crystal & symmetry & theory & volume [Å³ per atom] & measured \\
\hline
tetragonal Cs3F7Ge & #127 & r²SCAN & 19.8 & volume 20.06 Å³/atom (diffraction) \\
monoclinic MgNa2Se2 & #14 & r2SCAN+rVV10 & 24.2 & - \\